With DFT (PBE), we obtain for In2AlSbAs2 (Imm2) an average volume per atom of 29.4 Å³/atom.
With PBE+U, we obtain for Gd₂Ag₃Cd₈ (#121) an average volume per atom of 23.3 Å³/atom.
Calculations on SiGe (Cm) with GFN1-xTB (tight binding) yield an average volume per atom of 23.1 Å³/atom.
Calculations on TiSnS₄ (#82) (uniaxial strain ∥ [001]: -3%) with DFT-LDA yield an average volume per atom of 23.7 Å³/atom.
With GFN1-xTB (tight binding), we obtain for Ti₃SnC₄ (#215) an average volume per atom of 12.1 Å³/atom.
Calculations on CoPtNi (#44) (uniaxial strain ∥ [100]: -0.75%) with EAM (force field) yield an average volume per atom of 12.0 Å³/atom.
With SevenNet-0 (machine-learned potential), we obtain for ScNbC2 (R-3m) (-0.5% biaxial strain in the (0001) plane) an average volume per atom of 12.1 Å³/atom.
Calculations on Sr₂ZrSnO₆ (#12) with rigid-ion Morse (force field) yield an average volume per atom of 13.7 Å³/atom.
With DFT (PBEsol), we obtain for Cd2HgF6 (P-3m1) an average volume per atom of 13.5 Å³/atom.
With revPBE, we obtain for NbP (#225) an average volume per atom of 16.5 Å³/atom.
Calculations on HfTiO₄ (#31) (uniaxial strain ∥ [010]: +1.5%) with DFT (PBEsol) yield an average volume per atom of 18.6 Å³/atom.
With DFT (PBEsol), we obtain for HfZr₃Se₈ (#121) an average volume per atom of 23.3 Å³/atom.
With DFT (PBE), we obtain for KBBF (KBe2BO3F2) (R32) (-2.25% biaxial strain in the (0001) plane) an average volume per atom of 12.2 Å³/atom. Measurements on unstrained KBe2BO3F2 (R32) find a volume of 11.78 Å³/atom (diffraction).
With rSCAN, we obtain for HfWCN (#156) an average volume per atom of 11.1 Å³/atom.
Calculations on Hg₂STe (#166) with DFT (PBE) yield an average volume per atom of 25.3 Å³/atom.
Calculations on Hg₂SeTe (#156) with MACE-MPA-0 (machine-learned potential) yield an average volume per atom of 34.1 Å³/atom.
With DFT (PBEsol), we obtain for Mo₂N (#141) (-3% isotropic strain within the (001) plane) an average volume per atom of 11.4 Å³/atom. Experimentally, unstrained Mo2N (I41/amd) has a volume of 11.76 Å³/atom (diffraction).
Calculations on Zn₄SSeTe₂ (#6) with DFT (PBE) yield an average volume per atom of 25.6 Å³/atom.
With PET-MAD-S 1.6 (machine-learned potential), we obtain for BAl₃C₃ (#194) an average volume per atom of 10.1 Å³/atom.
Calculations on Co₄GeAs (#187) with SevenNet-0 (machine-learned potential) yield an average volume per atom of 11.7 Å³/atom.
With DFT (PBEsol), we obtain for δ-MoN (#186) (+1% isotropic strain within the (0001) plane) an average volume per atom of 9.9 Å³/atom. In the lab, unstrained MoN (P63mc) shows a volume of 10.01 Å³/atom (diffraction).
Calculations on SrHfO₃ (#74) (uniaxial strain ∥ [100]: +0.5%) with AM05 yield an average volume per atom of 13.6 Å³/atom.
With MACE-MPA-0 (machine-learned potential), we obtain for CdZn3O4 (R3m) an average volume per atom of 13.5 Å³/atom.
With DFT (PBE), we obtain for Sc₅Co₂C₇ (#65) an average volume per atom of 11.5 Å³/atom.
Calculations on Nb₂MoRu₉ (#123) (-1.5% isotropic strain within the (110) plane) with r2SCAN meta-GGA yield an average volume per atom of 14.1 Å³/atom.
Calculations on InS (#194) with r2SCAN+rVV10+SOC yield an average volume per atom of 26.4 Å³/atom. In the lab, InS (Pnnm) shows a volume of 23.29 Å³/atom (diffraction).
With PET-OMat-S (machine-learned potential), we obtain for Au₇Ag₃Sn₂Bi₃ (#156) (at a pressure of 6 GPa) an average volume per atom of 22.1 Å³/atom.
Calculations on Ge5Si3 (P3m1) (at 2 GPa) with TPSS yield an average volume per atom of 21.7 Å³/atom.
Calculations on PdNi (Pm-3m) with MEAM (force field) yield an average volume per atom of 13.1 Å³/atom.
With DFT-LDA, we obtain for NaCl-type GaN an average volume per atom of 9.3 Å³/atom. In the lab, GaN (P63mc) shows a volume of 11.52 Å³/atom (diffraction).
With PET-MAD-S 1.6 (machine-learned potential), we obtain for Pb₂CaTa₃O₉ (#123) an average volume per atom of 13.2 Å³/atom.
With DFT (PBE), we obtain for Tl6NbAsSe8 (P-43m) (-2% biaxial strain in the (001) plane) an average volume per atom of 31.5 Å³/atom.